Calculated properties

Formula, Space group, System, Theory, Remark, Result, experiment
hexagonal Zn2InScO5, #194, -, DFT-PBEsol, -, formation energy -2.07 eV per atom, -
hexagonal MoSeTe, #187, +3% shear strain between [11-20] and [0001], r2SCAN+rVV10, -, energy relative to the unstrained cell 1.075 meV/atom; shear stress 0.484 GPa, -
orthorhombic In2GaAl2As5, #44, -, DFT (LDA), -, volume 24.2 Å³ per atom, -
monoclinic silver chromium disulfide, #12, +1.2% biaxial strain in the (001) plane, DFT-PBEsol, -, longest distance from S to its first shell of neighbours 2.362 Å; strain normal to the (001) plane -1.328 %, -
CoGa3, P42/mnm, -1.5% uniaxial strain along [001], DFT-PBE, -, volume 15.9 Å³ per atom, unstrained CoGa3 (P42/mnm): volume = 15.64 Å³/atom (diffraction)
hexagonal Ti4AlC2Sn, #187, +6.75% shear strain between [11-20] and [0001], PBE+SOC, -, density of states within about 0.2 eV of the Fermi level 0.360 states/eV per atom, -
trigonal Sc2VN3, #164, +1.2% uniaxial strain along [11-20], DFT (LDA), -, volume 9.9 Å³ per atom, -
tetragonal SnMgO2, #99, -, DFT (LDA), -, calculated smallest direct gap 1.851 eV, -
hexagonal silver chloride, #186, -, GW (G0W0 from PBE), -, calculated band gap 2.52 eV, "AgCl (rock-salt, Fm-3m): band gap = 3.3 eV (indirect)"
tetragonal Ba2YCu3O8, #123, -, DFT-PBEsol, -, volume 12.1 Å³ per atom, -
LiGaO2, P4mm, -, optB86b-vdW+U, doubtful, density of states within about 0.2 eV of the Fermi level 0.024 states/eV per atom, -
trigonal YSc5N6, #164, +1.2% biaxial strain in the (0001) plane, PET-OMAD-S (machine-learned potential), -, "energy relative to the unstrained cell 4.732 meV/atom; mean in-plane stress, positive in tension 5.301 GPa", -
orthorhombic Al7N2P3As2, #44, -, PW91, -, volume 18.2 Å³ per atom, -
cubic MnNi2Si, #225, -, DFT (LDA), -, density of states within about 0.2 eV of the Fermi level 0.705 states/eV per atom; mean Fermi velocity 3.744 10⁵ m/s; spin polarisation near the Fermi level -30.47 %; largest spin moment on one atom 3.163 μB, -
rhombohedral GeSi3, #160, -, RPBE, -, calculated band gap 0.65 eV, -
KGeAsCl2, P-6m2, at 3 GPa, DFT-PBE, -, lattice constant a 4.302 Å; lattice constant c 8.570 Å; density 3.114 g/cm³; mean distance to the nearest neighbour 2.619 Å; shortest distance from As to its first shell of neighbours 2.484 Å; longest distance from As to its first shell of neighbours 2.484 Å, -